Calculated properties

Calculations on TiTa2W3 (P2/m, #10) with HSE yield a volume per atom of 16.5 Å³ per atom.

With WC, we obtain for AgAlTe2 (P3m1, #156) a volume per atom of 26.1 Å³ per atom. As measured, AgAlTe2 (I-42d) has a volume of 29.31 Å³/atom (diffraction).

With r²SCAN, we obtain for LaMnNbO6 (P312) a volume per atom of 13.1 Å³ per atom.

Calculations on Al3As2Sb (I-4m2, #119) (+0.75% isotropic strain within the (110) plane) with r²SCAN yield a volume per atom of 25.2 Å³ per atom.

With GGA-PBEsol, we obtain for ilmenite-type NaNbO3 (R-3, #148) (-1% isotropic strain within the (0001) plane) a volume per atom of 12.6 Å³ per atom. As measured, unstrained NaNbO3 (R-3) has a volume of 12.83 Å³/atom (diffraction).

Calculations on Ni2CuAl (P4/mmm, #123) with r²SCAN-L yield a volume per atom of 11.4 Å³ per atom.

With GGA-PBEsol, we obtain for PdAlSb (F-43m, #216) a volume per atom of 19.7 Å³ per atom.

Calculations on MoSi2-type Ti2Pd (I4/mmm) with DFT-LDA yield a volume per atom of 15.1 Å³ per atom. As measured, it has a volume of 16.00 Å³/atom (diffraction).

Calculations on SnPtS3Se (P3m1, #156) with rVV10 (remark: doubtful: it relaxed to a cell whose proportions differ from the given one's by over 8%) yield a volume per atom of 22.1 Å³ per atom.

Calculations on RbCsSc2S4 (P-6m2) with DFT-LDA yield a volume per atom of 23.3 Å³ per atom.

With optB88-vdW, we obtain for SrMgAg2Zn2 (P-3m1, #164) a volume per atom of 21.8 Å³ per atom.

Calculations on PtTeO3 (P21/m) with r²SCAN+rVV10 yield a volume per atom of 15.6 Å³ per atom.

With r²SCAN+rVV10, we obtain for Hf4GeC2S (P-6m2, #187) a volume per atom of 15.2 Å³ per atom.

Calculations on VSi2 (Fddd, #70) with r²SCAN yield a volume per atom of 12.5 Å³ per atom. Measurements on VSi2 (P6422) find a volume of 12.82 Å³/atom (diffraction).

Calculations on MoRu3 (P63/mmc, #194) with r²SCAN yield a volume per atom of 14.0 Å³ per atom.

With DFT-LDA, we obtain for Zr2AlN (R-3m, #166) a volume per atom of 15.7 Å³ per atom.

With HSE, we obtain for Zn4TaNbN6 (Cm, #8) a volume per atom of 12.7 Å³ per atom.

Calculations on SrHg2Sn2 (I4/mmm, #139) with rev-vdW-DF2 yield a volume per atom of 30.1 Å³ per atom.

Calculations on MgAl2TiO6 (R3, #146) with rigid-ion Morse (force field) yield a volume per atom of 9.4 Å³ per atom.

With GGA-PBEsol, we obtain for delafossite PtCoO2 a volume per atom of 10.1 Å³ per atom.

With GFN1-xTB (tight binding), we obtain for Co3Si (P63/mmc, #194) (uniaxial [0001] strain of -1.2%) a volume per atom of 10.5 Å³ per atom.

With r²SCAN, we obtain for Ba4SSe3 (Cmmm, #65) (-1.2% isotropic strain within the (100) plane) a volume per atom of 35.3 Å³ per atom.

With GAM, we obtain for MgHgS2 (I-42d, #122) a volume per atom of 25.3 Å³ per atom.

Calculations on ZrTe2 (R-3m, #166) with rVV10 yield a volume per atom of 32.4 Å³ per atom.

Calculations on TiMoRu6 (P4/mmm, #123) with PET-OMAD-S (machine-learned potential) yield a volume per atom of 13.8 Å³ per atom.

Calculations on Pb3Sn3S4Se2 (P3m1, #156) with LAK (remark: doubtful: it relaxed to a cell whose proportions differ from the given one's by over 8%) yield a volume per atom of 29.8 Å³ per atom.

Calculations on MgHg3SeTe3 (R3m) (-0.8% biaxial strain in the (0001) plane) with SOGGA yield a volume per atom of 32.2 Å³ per atom.

Calculations on InAl2GaAsSb3 (Pm, #6) with r²SCAN yield a volume per atom of 28.9 Å³ per atom.

With PET-OMAD-S (machine-learned potential), we obtain for TaVGe (P4/nmm) a volume per atom of 14.9 Å³ per atom.

With optB88-vdW, we obtain for NaZnSH (R-3m, #166) a volume per atom of 16.7 Å³ per atom.

Calculations on HfTiNi2Ge2 (R3m, #160) with HSE yield a volume per atom of 15.6 Å³ per atom.

With r²SCAN, we obtain for La5YAu4In2 (I4mm, #107) a volume per atom of 27.5 Å³ per atom.